{"compound": "Co2FeAl", "space_group": "Fm-3m, #225", "method": "PBEsol", "net magnetization [μ_B/atom]": 1.23, "lab value": "saturation moment per atom = 1.317 μB"}
{"compound": "SiTe2", "space_group": "Pa-3, #205", "method": "PET-OMat-S (machine-learned potential)", "formation energy per atom [eV per atom]": 0.16}
{"compound": "MgAlY6C2", "space_group": "P4/mmm, #123", "system": "superlattice with a 1 + 1 repeat", "method": "BLYP", "remark": "doubtful: it includes the strain energy of another functional's geometry", "formation energy per atom [eV per atom]": -0.44}
{"compound": "CuHg2GaS4", "space_group": "I-42m, #121", "method": "SevenNet-0 (machine-learned potential)", "shear modulus (VRH average) [GPa]": 19.53, "Hill-averaged Young's modulus [GPa]": 52.76, "C11 [GPa]": 70.95, "C12 [GPa]": 49.93, "C13 [GPa]": 52.03, "C33 [GPa]": 83.37}